DFT results

DFT-HSE06 gives PdNi2Al [P4/mmm] (under uniaxial strain of -1.5% in the [001] direction) (remark: without LO-TO splitting) an ω_max(Γ) of 291 cm-1.

DFT-PBEsol predicts that α-germanium nitride (remark: without LO-TO splitting) has an ω_max(Γ) of 876 cm-1. Measurements on Ge3N4 (Fd-3m) find a highest zone-centre phonon of 854 cm⁻¹ (polycrystal, Raman).

MACE-MPA-0 (machine-learned potential) predicts that CaMg2Pd3 [P4/mmm] (in the unit cell of CaMg2Ag3) (remark: without LO-TO splitting) has an ω_max(Γ) of 209 cm-1.

DFT-PBEsol predicts that Rb2SrCd2S4 [C2/m] (remark: without LO-TO splitting) has an ω_max(Γ) of 293 cm-1.

DFT-PBEsol gives YSc2InN4 [Cmmm] (+0.5% biaxial strain parallel to (001)) (remark: without LO-TO splitting) an ω_max(Γ) of 618 cm-1.

DFT-PBEsol gives ordered CaS0.75Se0.25 [P4/mmm] (remark: without LO-TO splitting) an ω_max(Γ) of 279 cm-1.

DFT-r2SCAN predicts that RbKO [R-3m] (remark: without LO-TO splitting) has an ω_max(Γ) of 288 cm-1.

PET-OMat-S (machine-learned potential) gives AgMg3Zn2 [Amm2] (remark: without LO-TO splitting) an ω_max(Γ) of 276 cm-1.

DFT-PBEsol gives rock-salt MgSe [Fm-3m] (+1.8% shear strain between [110] and [001]) (remark: without LO-TO splitting) an ω_max(Γ) of 191 cm-1.

rVV10 gives CaTlSCl [R3m] (remark: without LO-TO splitting) an ω_max(Γ) of 251 cm-1.

DFT-r2SCAN gives red lead (Pb3O4) [Pbam] (-0.75% biaxial strain parallel to (100)) (remark: without LO-TO splitting) an ω_max(Γ) of 521 cm-1. In experiments on unstrained Pb3O4 (minium, P42/mbc), the highest zone-centre phonon is 548 cm⁻¹ (powder, 295 K, micro-Raman).

DFT-PBEsol gives Al3AsSb2 [P3m1] (remark: without LO-TO splitting) an ω_max(Γ) of 354 cm-1.

PET-MAD-S 1.6+D3(BJ) (machine-learned potential) gives Sc2YAlO6 [R-3] (remark: without LO-TO splitting) an ω_max(Γ) of 676 cm-1.

DFT-HSE06 gives trinickel boride (Ni3B) [R-3c] (remark: without LO-TO splitting) an ω_max(Γ) of 677 cm-1.

DFT-r2SCAN predicts that ZrPd2Al [Fm-3m] (in the unit cell of ZrPd2In) (remark: without LO-TO splitting) has an ω_max(Γ) of 205 cm-1.

DFT-PBEsol gives MnCo4Tl2In [Pmmm] (remark: without LO-TO splitting) an ω_max(Γ) of 253 cm-1.

DFT-PBEsol predicts that LiVOsPb [F-43m] (remark: without LO-TO splitting) has an ω_max(Γ) of 395 cm-1.

EAM (force field) predicts that NiAg [R-3m] (remark: without LO-TO splitting) has an ω_max(Γ) of 259 cm-1.

DFT-PBEsol predicts that Ba2IrCu [R3m] (under 0.5 GPa pressure) (remark: without LO-TO splitting) has an ω_max(Γ) of 200 cm-1.

DFT (LDA) gives ordered Rb0.5Li0.5I [Cmcm] (remark: without LO-TO splitting) an ω_max(Γ) of 339 cm-1.

HSE12 predicts that BaSrCrTaO6 [F-43m] (under 2 GPa pressure) (remark: not the ground state; without LO-TO splitting) has an ω_max(Γ) of 873 cm-1.

DFT-PBEsol predicts that ordered Cd0.8Hg0.2Te [R3m] (remark: without LO-TO splitting) has an ω_max(Γ) of 157 cm-1.

MACE-MPA-0 (machine-learned potential) gives Mg2InNbO6 [R3] (remark: without LO-TO splitting) an ω_max(Γ) of 715 cm-1.

EAM (force field) gives Pd5Ag3 [Cmmm] (under uniaxial strain of +0.8% in the [010] direction) (remark: without LO-TO splitting) an ω_max(Γ) of 202 cm-1.

DFT-r2SCAN predicts that FrOsF6 [R-3m] (+1% biaxial strain parallel to (10-10)) (remark: without LO-TO splitting) has an ω_max(Γ) of 675 cm-1.

DFT-r2SCAN predicts that orthorhombic copper germanium selenide (+0.5% biaxial strain parallel to (010)) (remark: without LO-TO splitting) has an ω_max(Γ) of 269 cm-1.

PET-MAD-S 1.6 (machine-learned potential) predicts that In2Si2S3O3 [P1] (+2% strain along the [001] axis, no transverse cell relaxation) (remark: without LO-TO splitting) has an ω_max(Γ) of 830 cm-1.

PBEsol+D3 predicts that Cl3F [Cmc21] (remark: without LO-TO splitting) has an ω_max(Γ) of 516 cm-1.

optB86b-vdW+U gives half-Heusler LuPdBi [F-43m] (remark: without LO-TO splitting) an ω_max(Γ) of 146 cm-1.

DFT-PBEsol gives BeHgCdTe3 [Imm2] (remark: without LO-TO splitting) an ω_max(Γ) of 426 cm-1.

DFT-PBEsol predicts that YZrN2 [P4/mmm] (remark: without LO-TO splitting) has an ω_max(Γ) of 523 cm-1.

GFN1-xTB (tight binding) gives AlB4N5 [I-4m2] (remark: without LO-TO splitting) an ω_max(Γ) of 1091 cm-1.